First-principles data

evGW0@r2SCAN gives CsK4CuO2S (P4/mmm, #123) a calculated band gap of 2.9 eV.
HSE predicts that CaF2-type PtAl2 (+1.2% uniaxial strain along [111]) has a calculated band gap of 0.0 eV. Experimentally, unstrained PtAl2 (Fm-3m) has a band gap of 0 eV (a metal, no gap).
GGA-PBEsol gives AgInSTe (I2_12_12_1, #24) a calculated band gap of 0.1 eV.
PBEsol on HSE06 bands+SOC predicts that NbPtIn (F-43m, #216) has an electron mobility at 300 K (mean over directions) of 794.3 cm²/(V s) and a hole mobility at 300 K (mean over directions) of 866.8 cm²/(V s).
r²SCAN gives CaPdAs2O6 (R3, #146) an elastic constant C13 of 53.94 GPa, an elastic constant C33 of 88.90 GPa, an elastic constant C44 of 26.26 GPa, a Poisson's ratio (Hill average) of 0.340, a longitudinal speed of sound in a polycrystal of 5.071 km/s and a transverse speed of sound in a polycrystal of 2.497 km/s.
AM05 predicts that Mo (Im-3m, #229) (-3% uniaxial strain along [001]) has a volume of 15 Å³/atom. As measured, unstrained Mo (Im-3m) has a volume of 15.57 Å³/atom (diffraction).
LDA+U gives CoNiTe2O2 (P4mm) (+2.4% biaxial strain in the (001) plane, other dimensions held) a net magnetic moment of 0.7 μB/atom.
r²SCAN gives GeSi3C4 (P-4m2, #115) (+3% uniaxial strain along [001]) a lattice constant a of 3.097 Å, a lattice constant c of 9.076 Å, a density of 3.908 g/cm³, a mean distance to the nearest neighbour of 1.910 Å, a shortest distance from Ge to its first shell of neighbours of 1.969 Å and a longest distance from Ge to its first shell of neighbours of 1.969 Å.
HSE predicts that Mg3Zn2Se2Te3 (R3m) has a calculated smallest direct gap of 1.824 eV and a hole mass (harmonic mean over directions) of 0.362 m_e.
HISS gives CeHg (Pm-3m, #221) a calculated band gap of 0.0 eV.
PET-OMAD-S (machine-learned potential) predicts that In5AlSb6 (Pmm2, #25) has a bulk modulus of 42 GPa.
DD-RSH-CAM predicts that Mg6SO3Se2 (P1) (+3% biaxial strain in the (100) plane, other dimensions held) has a calculated smallest direct gap of 3.439 eV.
MACE-MPA-0+D3(BJ) (machine-learned potential) gives Ba2LuAgO4 (P4/mmm, #123) a volume of 19 Å³/atom.
GGA-PBEsol gives Ca3La3Rh3Pd2Pt (C2) (remark: doubtful: it relaxed to a cell whose proportions differ from the given one's by over 8%) a volume of 23 Å³/atom.
PBE0-1/3+SOC gives CsBrF2 (P6_3/mmc, #194) a calculated band gap of 6.4 eV.
r²SCAN predicts that V2Co3Ni (Cmmm) (at 10 GPa) has a density of states within about 0.2 eV of the Fermi level of 1.079 states/eV per atom.
r²SCAN predicts that LiKMoO4 (I-4, #82) has a static dielectric constant of 5.
r2SCAN+D3(BJ)-ATM+SOC predicts that PtIr3 (Cmmm, #65) has a density of states within about 0.2 eV of the Fermi level of 1.122 states/eV per atom and a mean Fermi velocity of 4.441 10⁵ m/s.
r²SCAN gives Li3NbO4 (Imm2, #44) (remark: without LO-TO splitting) a highest zone-center phonon frequency of 887 cm-1.
HSE predicts that V5Mo (C2/m, #12) (remark: doubtful: it relaxed to a cell whose proportions differ from the given one's by over 8%) has a formation energy of -0.1 eV/atom.
r²SCAN predicts that Ta2NbRu6Pt3 (C2/m, #12) has a density of states within about 0.4 eV of the Fermi level of 0.680 states/eV per atom.
r2SCAN+SOC predicts that YRhZn (Cmcm, #63) has a volume of 19 Å³/atom.
r2SCAN0 gives Ca2Al2Se5 (Ima2, #46) a volume of 24 Å³/atom.
DD-r2SCANH predicts that CsGeH3 (R3m, #160) has a calculated smallest direct gap of 3.053 eV.
rVV10 predicts that 3R-NbS2 (R3m) has a density of states within about 0.2 eV of the Fermi level of 0.995 states/eV per atom and a mean Fermi velocity of 2.066 10⁵ m/s.
HSE gives In3SbP2As2 (Amm2) a lowest optical phonon at the zone centre (negative if imaginary) of 30.69 cm⁻¹.
r²SCAN gives Sr4Br3Cl5 (Pm, #6) (remark: without LO-TO splitting) a highest zone-center phonon frequency of 203 cm-1.
MACE-MPA-0 (machine-learned potential) gives Cu2GaAl3 (P-4m2, #115) a bulk modulus of 93 GPa.
vdW-DF2 gives Pb3Zn3Te5Se (Cm, #8) a formation energy of -0.4 eV/atom.
DFT-LDA predicts that HfZr2Cu (P4/mmm, #123) has a lowest optical phonon at the zone centre (negative if imaginary) of 92.88 cm⁻¹.
HSE gives TiCu2Ga (P4/mmm, #123) (remark: doubtful: it relaxed to a cell whose proportions differ from the given one's by over 8%; without LO-TO splitting) a highest zone-center phonon frequency of 289 cm-1.
GGA-PBEsol gives Ti2Zn2InGa (P-6m2) (remark: without LO-TO splitting) a highest zone-center phonon frequency of 256 cm-1.